Calculated properties

Ni₄SiGe₃ (Pmn2₁), +2% uniaxial deformation along [001] by LDA -> unit-cell parameter a 3.317 Å, lattice parameter b 10.51 Å, c lattice constant 5.750 Å, volumetric mass density 7.969 g/cc, avg. NN distance r_NN 2.290 Å, minimum first-shell distance around Ni 2.244 Å
Si2N2O (Cmc21), -1.5% biaxial strain in the (010) plane by PBE -> unit-cell parameter a 8.831 Å, lattice parameter b 5.588 Å, c lattice constant 4.824 Å, volumetric mass density 2.795 g/cc, avg. NN distance r_NN 1.669 Å, minimum first-shell distance around O 1.633 Å [lab value: Si2N2O (Cmc21): a = 8.843, b = 5.473, c = 4.835 Å (on the paper's own axes); unstrained Si2N2O (orthorhombic, Cmc21): density = 2.81 g/cm³ (theoretical density)]
VHI (P63/mmc), at 8 GPa by PBE -> unit-cell parameter a 4.555 Å, c lattice constant 6.774 Å, volumetric mass density 4.880 g/cc, avg. NN distance r_NN 2.006 Å, minimum first-shell distance around V 1.694 Å, distance from V to its farthest first-shell neighbor 1.694 Å
α-LiH₂N (I-4) by PBEsol -> unit-cell parameter a 4.904 Å, c lattice constant 10.24 Å, volumetric mass density 1.239 g/cc, avg. NN distance r_NN 1.295 Å, minimum first-shell distance around H 1.036 Å, distance from H to its farthest first-shell neighbor 1.038 Å [lab value: a = 5.043, c = 10.226 Å (diffraction), density = 1.18 g/cm³ (given as specific gravity)]
In₅AlP₆ (Cm), +1.5% uniaxial deformation along [001] by r2SCAN -> unit-cell parameter a 13.65 Å, lattice parameter b 4.099 Å, c lattice constant 11.84 Å, volumetric mass density 4.378 g/cc, avg. NN distance r_NN 2.493 Å, minimum first-shell distance around Al 2.379 Å
Mo₂SSe₃, two-dimensional (2D) nanosheet, uniaxial Δa/a_0 = +1.5%, with a the shortest lattice vector by PBEsol -> unit-cell parameter a 3.283 Å, lattice parameter b 5.579 Å, avg. NN distance r_NN 2.451 Å, thickness between the outermost atoms 3.365 Å, minimum first-shell distance around S 2.385 Å, distance from S to its farthest first-shell neighbor 2.403 Å
antifluorite Rb₂S, at 1.5 GPa by PBE -> unit-cell parameter a 7.629 Å, volumetric mass density 3.036 g/cc, avg. NN distance r_NN 3.304 Å, minimum first-shell distance around S 3.304 Å, distance from S to its farthest first-shell neighbor 3.304 Å, ΔV/V_0 -7.673 % [lab value: Rb2S (Fm-3m) at ambient pressure: density = 2.91 g/cm³ (293 K); Rb2S (fluorite or antifluorite type, Fm-3m) at ambient pressure: a = 7.665 Å]
Ni₃Sb (P6₃/mmc), biaxial ε_∥ = +1.5%, (0001) plane by PBEsol -> unit-cell parameter a 5.300 Å, c lattice constant 4.152 Å, volumetric mass density 9.794 g/cc, avg. NN distance r_NN 2.566 Å, minimum first-shell distance around Ni 2.552 Å, distance from Ni to its farthest first-shell neighbor 2.728 Å
CaZrTa₂O₈ (C2), biaxial ε_∥ = -0.5%, (100) plane by PBEsol -> unit-cell parameter a 6.817 Å, lattice parameter b 10.68 Å, c lattice constant 4.969 Å, volumetric mass density 7.471 g/cc, avg. NN distance r_NN 1.959 Å, minimum first-shell distance around Zr 2.139 Å
Co3Ni3Sn4S4 (Cm), +0.8% biaxial strain in the (001) plane by PBEsol -> unit-cell parameter a 9.290 Å, lattice parameter b 5.366 Å, c lattice constant 9.229 Å, volumetric mass density 7.344 g/cc, avg. NN distance r_NN 2.289 Å, minimum first-shell distance around Ni 2.149 Å
In₃GaN₄ (Pm), biaxial ε_∥ = -1.5%, (001) plane by PBE -> unit-cell parameter a 5.573 Å, lattice parameter b 3.431 Å, c lattice constant 6.139 Å, volumetric mass density 6.651 g/cc, avg. NN distance r_NN 2.064 Å, minimum first-shell distance around N 1.955 Å
AlInGa₆Sb₈ (F-43m) by r2SCAN -> unit-cell parameter a 12.39 Å, volumetric mass density 5.358 g/cc, avg. NN distance r_NN 2.671 Å, minimum first-shell distance around In 2.772 Å, distance from In to its farthest first-shell neighbor 2.772 Å
MgCdZn₂S₄ (Pm), biaxial ε_∥ = +1.5%, (001) plane by PBE -> unit-cell parameter a 5.697 Å, lattice parameter b 4.027 Å, c lattice constant 7.899 Å, volumetric mass density 3.626 g/cc, avg. NN distance r_NN 2.403 Å, minimum first-shell distance around Cd 2.558 Å
Sr₃HfTi₂O₉ (P4/mmm) by PBE -> unit-cell parameter a 4.028 Å, c lattice constant 11.98 Å, volumetric mass density 5.822 g/cc, avg. NN distance r_NN 2.141 Å, minimum first-shell distance around O 1.930 Å, distance from O to its farthest first-shell neighbor 2.109 Å
Pb₆S₃SeTe₂ (C2/m), biaxial ε_∥ = -0.5%, (100) plane by PBE -> unit-cell parameter a 14.64 Å, lattice parameter b 4.380 Å, c lattice constant 12.40 Å, volumetric mass density 7.716 g/cc, avg. NN distance r_NN 3.045 Å, minimum first-shell distance around Se 3.115 Å
CoCuAl₂ (P4/mmm), at 2.5 GPa by PBE -> unit-cell parameter a 2.872 Å, c lattice constant 5.960 Å, volumetric mass density 5.960 g/cc, avg. NN distance r_NN 2.491 Å, minimum first-shell distance around Al 2.463 Å, distance from Al to its farthest first-shell neighbor 3.172 Å
Ag₃Cu₃Sn₂ (Amm2), +1% uniaxial deformation along [010] by PBE -> unit-cell parameter a 4.482 Å, lattice parameter b 11.92 Å, c lattice constant 10.33 Å, volumetric mass density 9.046 g/cc, avg. NN distance r_NN 2.748 Å, minimum first-shell distance around Sn 2.757 Å
RbK3VO4 (P-1) by PBE+U -> unit-cell parameter a 6.537 Å, lattice parameter b 6.629 Å, c lattice constant 9.525 Å
WC-type NbN (P-6m2), biaxial ε_∥ = -0.75%, (11-20) plane by PBE -> unit-cell parameter a 2.946 Å, c lattice constant 2.859 Å, volumetric mass density 8.211 g/cc, avg. NN distance r_NN 2.220 Å, minimum first-shell distance around N 2.220 Å, distance from N to its farthest first-shell neighbor 2.229 Å [lab value: unstrained NbN (WC type, P-6m2): a = 2.95 Å (Nb-rich limit of homogeneity range); unstrained NbN (phase not stated): density = 8.4 g/cm³ (298 K)]
TiNb3Ru8Al4 (R-3m), +1.2% biaxial strain in the (0001) plane by PBEsol -> unit-cell parameter a 4.366 Å, c lattice constant 41.83 Å, volumetric mass density 8.967 g/cc, avg. NN distance r_NN 2.599 Å, minimum first-shell distance around Ru 2.570 Å, distance from Ru to its farthest first-shell neighbor 2.679 Å
FePt₂Ni₅ (P4/mmm), biaxial ε_∥ = +1.5%, (001) plane by PBEsol -> unit-cell parameter a 5.185 Å, c lattice constant 3.543 Å, volumetric mass density 12.89 g/cc, avg. NN distance r_NN 2.546 Å, minimum first-shell distance around Ni 2.544 Å, distance from Ni to its farthest first-shell neighbor 2.604 Å
CdZnNb₂S₇ (C2), biaxial ε_∥ = +0.75%, (001) plane by PBEsol -> unit-cell parameter a 7.518 Å, lattice parameter b 10.84 Å, c lattice constant 6.363 Å, volumetric mass density 3.808 g/cc, avg. NN distance r_NN 2.290 Å, minimum first-shell distance around S 2.200 Å
CdZnO₂ (P3m1), biaxial ε_∥ = +1.2%, (0001) plane by PBEsol -> unit-cell parameter a 3.414 Å, c lattice constant 5.564 Å, volumetric mass density 6.205 g/cc, avg. NN distance r_NN 2.022 Å, minimum first-shell distance around Zn 1.942 Å, distance from Zn to its farthest first-shell neighbor 2.043 Å
NaSbTe2 (R-3m) by PBEsol -> unit-cell parameter a 4.357 Å, c lattice constant 22.53 Å, volumetric mass density 5.378 g/cc, avg. NN distance r_NN 3.100 Å, minimum first-shell distance around Sb 3.059 Å, distance from Sb to its farthest first-shell neighbor 3.059 Å [lab value: NaSbTe2 (cubic, Fm-3m): density = 5.24 g/cm³ (calculated from lattice parameters; quenched, metastable)]